DFT results

Q: What does r2SCAN give for Hg3BeSe2Te2 (Pmm2) (remark: doubtful: the gap is so narrow that the bands may be crossed or inverted)?
A: The computed smallest direct gap is 0.072 eV.

Q: What does PBEsol give for AlGaPdNi (F4̄3m)?
A: The lowest optical phonon at the zone centre (negative if imaginary) is 128.4 cm⁻¹, the electron-phonon coupling constant λ is 0.570 and the electrons' mean free path at 300 K is 8.620 nm.

Task: estimate the r2SCAN result for InSi2 (R-3m).
Answer: energy of formation 0.27 eV/atom

Task: estimate the PBEsol result for Zn₃BaO₄ (Cmmm) (remark: doubtful: the gap is so narrow that the bands may be inverted).
Answer: mean electron mass 0.32 m_e

Q: What does WC give for SnCd₂GeN₄ (I4̄) (remark: doubtful: the gap is so narrow that the bands may be crossed or inverted)?
A: The computed band gap is 0.12 eV.

Q: What does MACE-MPA-0 (machine-learned potential) give for Sc₄Pb₃O₉ (R3̄)?
A: The lowest optical phonon at the zone centre (negative if imaginary) is -133.6 cm⁻¹.

Task: estimate the vdW-DF3-opt1 result for Al₆Ru₃Ti₂Hf (Imm2).
Answer: energy of formation -0.53 eV/atom

Q: What does HSE06 give for magnesium sulphate (I4̄)?
A: The lowest optical phonon at the zone centre (negative if imaginary) is 77.70 cm⁻¹.

Q: What does r2SCAN give for Al₂In₂PAs₃ (R3m)?
A: The computed band gap is 1.21 eV.

Task: estimate the HSE06 result for AlKSbH (R3m).
Answer: computed smallest direct gap 2.639 eV

Q: What does HSE06 give for Mg4AuGa (I422) (on the lattice of Mg4CuGa) (remark: without LO-TO splitting)?
A: The top optical phonon is 276 cm-1.

Task: estimate the r2SCAN result for B2 TiCo (Pm-3m) (+1% biaxial strain in the (110) plane).
Answer: lowest optical phonon at the zone centre (negative if imaginary) 233.2 cm⁻¹

Task: estimate the r2SCAN+rVV10 result for anti-Ruddlesden–Popper Bi₂Ca₄O.
Answer: computed band gap 1.18 eV

Task: estimate the DD-RSH-CAM result for HfSe2 (P21/c).
Answer: computed smallest direct gap 1.593 eV
In the lab, HfSe2 (1T, P-3m1) shows a smallest direct gap of 2.02 eV (reflectivity).

Task: estimate the r2SCAN result for SnAu₄Sb (C2/m).
Answer: energy of formation 0.02 eV/atom

Q: What does r2SCAN give for InGaAsBi (I212121) (remark: without LO-TO splitting)?
A: The top optical phonon is 221 cm-1.

Task: estimate the HSE06+D3(BJ) result for VTeCl (C2/m).
Answer: energy of formation -0.84 eV/atom

Task: estimate the HSE06+D3(BJ) result for YFClI (R3m).
Answer: mean electron mass 0.77 m_e

Task: estimate the HSE06 result for ordered Si₁.₅Ge₁.₅N₄ (R3̄m).
Answer: lowest optical phonon at the zone centre (negative if imaginary) 231.2 cm⁻¹

Q: What does r2SCAN+SOC give for GaZn₂Ir₄Mg (P4/mmm)?
A: The energy of formation is -0.31 eV/atom.

Task: estimate the HSE06+D3(BJ) result for ZrWS4 (P-6m2).
Answer: energy of formation -1.23 eV/atom

Task: estimate the PBEsol result for tungstic oxide (Pbcm).
Answer: volume 13.9 Å³/atom
In experiments on WO3 (P21/c), the volume is 13.22 Å³/atom (diffraction).

Task: estimate the HSE06 result for SnNiPd (P4/nmm).
Answer: volume 15.8 Å³/atom

Q: What does HSE06 give for AgBSe2 (C2/m)?
A: The energy of formation is -0.09 eV/atom.